First-principles data

## tetragonal Ruddlesden-Popper Hf₂Sr₃O₇
MS2 results
calculated energy gap: 3.8 eV

## black As, at 2 GPa
LDA results
calculated energy gap: 0.0 eV
lab value: As (black arsenic, Cmce) at ambient pressure: band gap 0.3 eV (direct, bulk)

## cubic K₃CsCl₄ (space group Pm3̄m, No. 221)
r²SCAN results
calculated energy gap: 5.3 eV

## tetragonal MoW₃O₁₂ (space group I4mm, No. 107), +0.8% [001] uniaxial strain
HSE06@PBE results
calculated energy gap: 2.0 eV

## orthorhombic TiSO₅ (space group Pnma, No. 62), +1.5% shear deformation between [100] and [001]
HSE06 results
calculated energy gap: 3.6 eV

## InGaAl2O6 (space group Cm), +0.75% biaxial strain in the (010) plane
PBE0@PBE results
calculated energy gap: 5.1 eV

## rhombohedral NbLi₂PO₆ (space group R3, No. 146)
PBE results
calculated energy gap: 3.1 eV

## monoclinic PtSnZr₂S₈ (space group C2/c, No. 15)
PBEsol0 results
calculated energy gap: 2.0 eV

## hexagonal SiO₂ (space group P6₅22, No. 179), -0.75% [0001] uniaxial strain
PBE results
calculated energy gap: 5.6 eV
lab value: unstrained SiO2 (hexagonal, P3121): band gap 8.9 eV (direct)

## monoclinic Al₃GaIn₂N₆ (space group Cm, No. 8)
revTPSS results
calculated energy gap: 1.6 eV

## trigonal Fe₄LiNaO₆ (space group P3̄m1, No. 164)
PBEsol results
calculated energy gap: 0.0 eV

## orthorhombic Co₅Fe₃ (space group Pmm2, No. 25)
PBEsol results
remark: doubtful
calculated energy gap: 0.0 eV

## orthorhombic AlInO₃ (space group Imma, No. 74), ε_biax = +2% in the (010) plane
optB88-vdW results
calculated energy gap: 1.5 eV

## hexagonal BiSn₂KF₂ (space group P6̄m2, No. 187), at 2 GPa
PBEsol results
calculated energy gap: 0.0 eV

## trigonal Zn₃Hg₃SeTe₅ (space group P3m1, No. 156), ε_biax = +0.5% in the (0001) plane
HSE06 results
calculated energy gap: 0.5 eV

## rhombohedral GaScN₂ (space group R3̄m, No. 166)
r2SCANh results
calculated energy gap: 2.6 eV

## LiZrZn2 (space group Fm-3m), at 2 GPa
PBEsol results
calculated energy gap: 0.0 eV

## rhombohedral LuKS₂ (space group R3̄m, No. 166)
r²SCAN results
calculated energy gap: 2.7 eV
lab value: optical gap 4.03 eV (at room temperature, by photoluminescence excitation, on Eu-doped single-crystalline platelets)

## rhombohedral CdMgSe₂ (space group R3m, No. 160)
PBE0@PBE results
calculated energy gap: 2.7 eV

## B2 TiCo (space group Pm-3m)
AM05 results
remark: doubtful
calculated energy gap: 0.0 eV
lab value: band gap 0 eV (a metal, no gap)

## triclinic SnPbS₂ (space group P1̄, No. 2)
HSE06@PBE results
calculated energy gap: 1.6 eV
lab value: SnPbS2 (Pnma): optical gap 1.05 eV

## trigonal Ga₅YN₆ (space group P3̄m1, No. 164)
PBE0@PBE results
calculated energy gap: 2.4 eV

## tetragonal GaInN₂ (space group P4̄m2, No. 115)
RPBE results
calculated energy gap: 0.5 eV
lab value: In0.5Ga0.5N (alloy, wurtzite, P63mc): band gap 1.75 eV (film, 295 K, optical absorption)

## BaCl2 (space group Pnma), -2.25% biaxial strain in the (100) plane
HSE06 results
calculated energy gap: 6.1 eV

## BaPO2I (space group Cmcm)
HSE06 results
calculated energy gap: 3.0 eV

## monoclinic Na₂O₆IBr (space group Cm, No. 8)
HSE06@PBE results
calculated energy gap: 5.1 eV

## SrPbTi2O6 (space group Pmm2), +1.5% shear strain between [001] and [100]
HSEsol results
calculated energy gap: 3.4 eV
lab value: Pb0.5Sr0.5TiO3 (alloy): optical gap 3.55 eV (film)

## rhombohedral AlGaAsSb (space group R3m, No. 160), +1.5% shear deformation between [11̄00] and [112̄0]
HSE06@PBE results
calculated energy gap: 1.0 eV

## orthorhombic MgAg₂GeS₄ (space group Fmm2, No. 42)
HSE06 results
calculated energy gap: 2.0 eV

## zinc-blende CdS (space group F-43m), -3% uniaxial strain along [001]
GW (G₀W₀@PBE) results
calculated energy gap: 1.9 eV
lab value: unstrained CdS (zincblende, F-43m): band gap 2.53 eV (300 K, direct)

## MoGeSi (space group I4mm), -0.75% biaxial strain in the (001) plane
LDA results
calculated energy gap: 0.0 eV

## HfSrTe₆, sheet, ε_biax = +4% in plane
revPBE results
calculated energy gap: 0.0 eV